Calculated properties

B19 AuCd by PBEsol => atomic volume 18 Å³ per atom; vs lab value: volume 18.27 Å³/atom (diffraction)
ZrRb2Cl6 [#148] by r²SCAN+D3(BJ) => frequency of the lowest Γ-point optical mode (negative values denote imaginary frequencies) 23.99 1/cm
Ru2MnAs [#225] by HSE06 (remark: without LO-TO splitting) => maximum zone-center phonon frequency (no LO-TO splitting) 277 1/cm
Cu4Sc2Mg2B [#139] by PET-OMat-S (machine-learned potential) => atomic volume 15 Å³ per atom
AgPS [#62], under 3 GPa pressure by HSE06 => atomic volume 20 Å³ per atom
ZnCd3S4 [I-42m] by HSE06 => calculated band-gap energy 2.3 eV
Ir3BaB2 [#191] by AM05+U => electronic density of states near the Fermi level (within about 0.2 eV) 0.201 states/eV per atom
CaCuNiP2 [I-4m2] by HSE06 => formation energy -0.8 eV atom⁻¹
TiRhCu2 [I4/mmm] by r²SCAN+rVV10 => electronic density of states near the Fermi level (within about 0.2 eV) 0.395 states/eV per atom, average Fermi velocity 4.084 10⁵ m/s
MoGeSi [#22] by PBEsol => electronic density of states near the Fermi level (within about 0.2 eV) 0.314 states/eV per atom, shear modulus (VRH average) 102.3 GPa, aggregate Young's modulus Y (VRH) 261.2 GPa, direction-averaged Drude plasma frequency 2.233 eV, product of resistivity and electron mean free path, averaged over directions 36.51 10⁻¹⁶ Ω m², Poisson's ratio (Voigt–Reuss–Hill average) 0.277
Ga3B4As7 [#160] by PBEsol => shear modulus (VRH average) 66.71 GPa, aggregate Young's modulus Y (VRH) 162.7 GPa, second-order elastic constant C11 183.2 GPa, second-order elastic constant C12 46.65 GPa, second-order elastic constant C13 43.51 GPa
Ti5Ta [P-62m] by PET-OMAD-S (machine-learned potential) => frequency of the lowest Γ-point optical mode (negative values denote imaginary frequencies) 110.6 1/cm
LiGaTe2 [P-4m2] by PBEsol (remark: doubtful) => electron band mass 0.12 m_0
In2Ag3Pd3Pt3Si [#35] by LDA => electronic density of states near the Fermi level (within about 0.4 eV) 0.332 states/eV per atom
Mo5V2Ta [#139] by PBEsol => frequency of the lowest Γ-point optical mode (negative values denote imaginary frequencies) 159.3 1/cm, phonon-limited basal-plane resistivity at 300 K 4.862 μΩ cm, c-axis ρe-ph at 300 K 4.914 μΩ cm, λ 0.257, electron MFP at 300 K 15.87 nm
Zn2La4SrBaO10 [#97] by SevenNet-l3i5 (machine-learned potential) => bulk modulus 103 GPa
NaRb3I4 [#65] by PET-OMat-S (machine-learned potential) (remark: without LO-TO splitting) => maximum zone-center phonon frequency (no LO-TO splitting) 98 1/cm
TaZrMg2N4 [#10] by r2SCAN => density ρ 7.190 g/cm3, mean nearest-neighbour distance 2.183 Å, cell length a 5.427 Å, b-axis length 3.123 Å, c 5.439 Å, conventional-cell β 109.3 °
Ga4AsPSb2 [I-4], +1% uniaxial strain along [100] by B3LYP => frequency of the lowest Γ-point optical mode (negative values denote imaginary frequencies) 75.15 1/cm
AlZnMg [#107] by r2SCAN => phonon-limited basal-plane resistivity at 300 K 5.269 μΩ cm, c-axis ρe-ph at 300 K 5.864 μΩ cm, λ 0.417, electron MFP at 300 K 15.77 nm
FeNi7 [Fm-3m] by PBEsol => bulk modulus 229 GPa
SrPtAl2Si [I4mm] by optB88-vdW => atomic volume 20 Å³ per atom
GaPt2Mg [#123] by PBEsol => frequency of the lowest Γ-point optical mode (negative values denote imaginary frequencies) 79.10 1/cm
NiSrP [#187], lattice fixed to that of SrPtP by rMS-RPBEl (remark: doubtful) => magnetization M 0.0 Bohr magnetons per atom
AgPtZr6 [#200] by WC => electronic density of states near the Fermi level (within about 0.2 eV) 1.192 states/eV per atom
AlGa2ScN4 [#115] by PBEsol => atomic volume 12 Å³ per atom
ZnH2CdO2Cl2 [#156] by r²SCAN+D4 => calculated min. direct gap 3.283 eV
Rb4Au4Se2TeS [Imm2] by r²SCAN+D3(BJ)-ATM+SOC => electron band mass 0.46 m_0
Mo3TaW2 [#99] by PBEsol => second-order elastic constant C33 495.8 GPa, second-order elastic constant C44 112.5 GPa, direction-averaged Drude plasma frequency 7.293 eV, ħω_p,ab 7.396 eV, c-axis unscreened plasma energy 7.083 eV, product of resistivity and electron mean free path, averaged over directions 7.995 10⁻¹⁶ Ω m²
AlCrCu2O4 [#12] by AM05 => maximum spin magnetic moment on a single atom 2.533 μ_B
AlCd2NO2 [#36] by r²SCAN+D3(BJ) (remark: without LO-TO splitting) => maximum zone-center phonon frequency (no LO-TO splitting) 804 1/cm
anticotunnite Li2O, uniaxial [010] strain of +1% by HSE06+BSE => binding energy Eb of the lowest-energy direct exciton 0.938 eV, lowest bright exciton energy 6.472 eV, n(589 nm) with excitonic effects 1.810; vs lab value: unstrained Li2O (cubic, Fm-3m): refractive index 1.644 (at 589 nm, 298 K)